[PET-OMAD-S (machine-learned potential)] perovskite-type ScRh3B, neutral point defect V_{Sc}, 40-site supercell, all Δμ = 0 relative to the elemental phases: E_f = 5.81 eV
[DFT-PBE] Fe1 La1 Si1(100) surface [P4/nmm, no. 129], 16.2 Å thick film (remark: doubtful): work function Φ = 2.79 eV; vs expt.: Fe1 La1 Si1 (P4/nmm): work function 3.2 eV (powder)
[DFT-r2SCAN] Al1 N2 Sc1 [Cm, no. 8]: directional harmonic mean hole mass ⟨1/mh*⟩⁻¹ = 0.486 m₀
[DFT-PBE] zinc metastannate (ZnSnO3) [C2/m, no. 12], (001) surface plane, 17.4 Å thick film (remark: doubtful: it includes the strain energy of another functional's geometry): γ_surf = 0.66 J m⁻²
[rev-vdW-DF2] Cs6O2ICl [P-6m2], (11-20) surface, 16.2 Å film: VBM depth below vacuum = 2.61 eV
[PBE+D3(BJ)] Mo1 Se2 Te2 W1 [Pm, no. 6]: directional harmonic mean hole mass ⟨1/mh*⟩⁻¹ = 1.180 m₀
[PW91] titanium monoselenide (TiSe) [Pnma, no. 62], (001) surface plane, 15.7 Å thick film (remark: doubtful: it includes the strain energy of another functional's geometry): γ_surf = 1.05 J m⁻²
[DFT-HSE06] C5 Si4 Sn1 [I-4, no. 82], neutral point defect Sn_{Si}, 30-atom supercell: calculated largest energy gap near the Fermi level = 2.417 eV, calculated energy gap between occupied and unoccupied states = 2.417 eV
[SCAN] α-germanium telluride(11-20) surface, 12.5 Å thick film (remark: doubtful: it includes the strain energy of another functional's geometry): γ_surf = 0.31 J m⁻²
[PET-OMat-S (machine-learned potential)] N4 Si2 Zr1 [Pm, no. 6], neutral point defect Si_{i}, 28-site supercell, all Δμ = 0 relative to the elemental phases: E_f = 0.22 eV
[DFT-PBEsol] Ge2 Mg1 O6 Zn1 [R3, no. 146], neutral point defect Ge_{Mg}, 40-atom supercell: mean radial shift ⟨Δr⟩ of the defect's first neighbours (negative if inward) = 0.102 Å, largest displacement of a host atom = 0.119 Å
[r²SCAN+rVV10] Bi2 Mn1 Te4 [R-3m, no. 166], isolated sheet, 2-layer stack: maximum atom-resolved spin moment = 4.342 μ_B
[DFT (LDA)] Al1 In1 Sb2(11-20) surface [R3m, no. 160], 6.7 Å thick film: electron affinity (EA) = 4.89 eV
[MACE-MPA-0 (machine-learned potential)] Ca1 Cd2 Sb2(10-11) surface [P-3m1, no. 164], 7.1 Å thick film: γ_surf = 0.51 J m⁻²
[DFT-PBEsol] α-CsCl [Pm-3m], neutral Cs vacancy, 32-atom cell (remark: doubtful: the moment doesn't fit the electron count, so bands are partly filled on this k-mesh): total spin moment ms of the cell = 0.779 μ_B, maximum atom-resolved spin moment = 0.056 μ_B
[HSE06@PBE] Cd1 Mg1 S2(11-20) surface [R3m, no. 160], 4.1 Å thick film: electron affinity (EA) = 3.33 eV
[BLYP] tantalum carbide (TaC), thin (001)-oriented layer, around 11 angstroms thick, outermost tantalum swapped out for niobium: density of states within about 0.2 eV of the Fermi energy = 0.343 states/eV per atom
[PET-OMat-S (machine-learned potential)] β-tin Si [I41/amd]: volume per atom = 15.3 A^3/atom; vs expt.: Si (Fd-3m): volume 20.02 Å³/atom (298 K, diffraction)
[DFT (LDA)] TlVO3 [Pbcm], H substituting for O (site 3 of 3), 1 in 24: total spin moment ms of the cell = 1 μ_B, maximum atom-resolved spin moment = 0.907 μ_B
[rigid-ion Morse (force field)] Mg1 O3 Zn2(100) surface [C2/m, no. 12], 4.5 Å thick film: γ_surf = 2.00 J m⁻²
[DFT-HSE06] Pb3 Se2 Sn2 Te3(010) surface [Imm2, no. 44], 6.3 Å thick film: calculated band gap = 1.08 eV
[PET-OMAD-S (machine-learned potential)] C2 Nb1 Ta1(11-20) surface [P-6m2, no. 187], 7.6 Å thick film: γ_surf = 2.54 J m⁻²
[revPBE] Cl4 Mn1 Na2(010) surface [Pbam, no. 55], 18.1 Å thick film: electron affinity (EA) = 2.97 eV
[DFT-PBEsol] L11 NiCu(10-10) surface, 4.3 Å thick film: magnetization M = 0.22 μ_B/atom
[DFT-PBEsol] C1 Mo2 N3 Nb2 [P3m1, no. 156], neutral point defect V_{Mo} (next to 6 N), 32-atom supercell: mean radial shift ⟨Δr⟩ of the defect's first neighbours (negative if inward) = 0.079 Å, largest displacement of a host atom = 0.185 Å
[DFT-PBEsol] Ge2 Si3 [Cm, no. 8], point defect P_{Si} (next to 1 Ge and 3 Si), 1/18 substitution: lattice parameter a = 6.768 Å, cell length b = 19.50 Å, unit-cell parameter c = 3.932 Å, ⟨d⟩ from the doped site to its 4 NNs = 2.363 Å, relative change in volume per atom = -0.726 %
[DFT-r2SCAN] Ge1 Sn1(11-20) surface [R-3m, no. 166], 6.5 Å slab, dangling bonds saturated with H: VBM depth below vacuum = 4.82 eV
[PET-OMAD-S (machine-learned potential)] Hf1 S2 Te2 Zr1 [Pm, no. 6], neutral point defect V_{Zr}, 24-site supercell, all Δμ = 0 relative to the elemental phases (remark: doubtful: it includes the strain energy of another functional's geometry): E_f = 5.12 eV
[DFT-r2SCAN] alpha-TiAu, point defect Nb_{Ti}, 1/16 substitution (remark: doubtful: it includes the strain energy of another functional's geometry): energy of substitution = 0.56 eV
[PET-OMat-S (machine-learned potential)] RuNiGe2 [Pmn21] (remark: without LO-TO splitting): highest phonon wavenumber at q = 0 (without LO–TO splitting) = 290 cm⁻¹
[HSE06@PBE] hexagonal zinc telluride(10-10) surface [P63mc, no. 186], 14.8 Å thick film: calculated minimum vertical band gap = 2.470 eV; vs expt.: ZnTe (P63mc): band gap 2.3 eV (nanostructure, micro-photoluminescence of single nanowires at room temperature)
[DFT-r2SCAN] Mn2CeGe2 [I4/mmm, no. 139], neutral Ce-on-Mn antisite, 25-atom supercell (remark: doubtful): density of states within about 0.4 eV of the Fermi energy = 1.052 states/eV per atom, near-EF spin polarization = -39.41 %, total spin moment ms of the cell = 19.18 μ_B, maximum atom-resolved spin moment = 2.850 μ_B